Computed values

formula	space group	system	theory	remark	result	expt.
VTi3O8	C2/m	neutral vanadium antisite on the Ti site (site 1 of 2), 36-atom cell, from the pure elements	DFT (PBEsol)	-	formation energy 2.1 eV	-
GaB3Sb3P	R3m	-	DFT (PBEsol)	doubtful: the k-mesh, or the interpolation on it, may be too coarse	Debye characteristic temperature from elastic data 418.9 K	-
Al2InGaTe2Se2	C2	-	DFT (PBEsol)	-	cell volume per atom 26 Å³/atom	-
CsRbSnF6	P3m1	(11-20) surface, 6.2 Å film	DFT (PBEsol)	-	CBM depth below vacuum 2.4 eV	-
famatinite-type Cu3SbSe4	-	I_{Se}, 1 in 16	PBE+D3(BJ)	-	D(E) averaged from about 0.4 eV below to about 0.4 eV above EF 0.471 states/eV per atom	-
(100)-oriented AlIn2P2Sb surface	I4mm	3.7 Å film	SevenNet-0 (machine-learned potential)	-	γ_surf 0.3 J m⁻²	-
ScAg2	-	(100) film, about 7 Å thick, with Mg for the outermost Ag	DFT (PBEsol)	-	electron work function 3.6 eV	-
CuPt-type GaInP2	-	Ga_{In}^{0}, 28-atom cell, from the pure elements	DFT (PBEsol)	-	formation energy -0.5 eV	-
(10-10)-oriented hcp Sc surface	-	14.4 Å film	DFT (PBE)	-	⟨dNN⟩ 3.169 Å; separation of the film's two opposite outermost atomic planes 12.28 Å; minimum distance between any two atoms 3.111 Å	-
(110)-oriented fluorite-type LuH2 surface	-	14.2 Å film	revPBE+D3(BJ)	-	D(E) averaged from about 0.2 eV below to about 0.2 eV above EF 0.213 states/eV per atom	-
Al3PAsSb	Cm	-	SCAN	-	calculated width of the largest electronic gap close to EF 1.098 eV; calculated HOMO-LUMO energy gap ΔEHL 1.098 eV	-
(110)-oriented c-BN surface	-	5.1 Å film	DFT (PBEsol)	-	valence band maximum below the vacuum level 6.5 eV	-
InNbN2	P4/mmm	-	DFT (PBE)	-	cell volume per atom 12 Å³/atom	-
NiPtGeSi	P21/m	Vac_{Pt}^{0}, 32-atom cell	DFT (PBE)	-	D(E) averaged from about 0.4 eV below to about 0.4 eV above EF 0.376 states/eV per atom	-
TiTaSi4	Amm2	(010) surface, 7.1 Å film	DFT (PBE)	-	γ_surf 1.8 J m⁻²	-
(11-20)-oriented Si2GeSn surface	R3m	4.1 Å film, hydrogen-capped	HSE06 hybrid DFT	-	calculated Eg^dir 2.777 eV	-
AuSbTe2	R3m	Pb_{Au}, 1 in 7	PBE+D3(BJ)	-	D(E) averaged from about 0.4 eV below to about 0.4 eV above EF 0.545 states/eV per atom	-
(100)-oriented SnPd2Ge surface	Pmn21	5.3 Å film	DFT-LDA	-	electron work function 4.6 eV	-
In3Ni2	P-3m1	-	PET-OMat-S (machine-learned potential)	-	cell volume per atom 18 Å³/atom	volume = 17.65 Å³/atom (diffraction)
Ga6In2Se5S3	P3m1	In_{S}^{0} (site 2 of 3), 48-atom cell, from the pure elements	PBEsol+D3	doubtful: it includes the strain energy of another functional's geometry	formation energy 3.2 eV	-
(10-10)-oriented δ′-NbN surface	P63/mmc	7.7 Å film	DFT (PBEsol)	-	γ_surf 2.5 J m⁻²	-
ScSbSTe2	R3m	ultrathin sheet, 3 layers	PBE+D3(BJ)	-	total DOS at the Fermi energy 0.228 states/eV per atom	-
CdPb3S2Te2	C2/m	-	r2SCAN meta-GGA	-	lattice constant a 7.532 Å; b 4.352 Å; lattice parameter c 14.34 Å; ρ 7.562 g/cc; ⟨dNN⟩ 3.010 Å; average bond length from S to its 6 closest atoms 3.007 Å	-
(110)-oriented α-W surface	-	6.7 Å film	DFT-LDA	-	D(E) averaged from about 0.2 eV below to about 0.2 eV above EF 0.914 states/eV per atom	-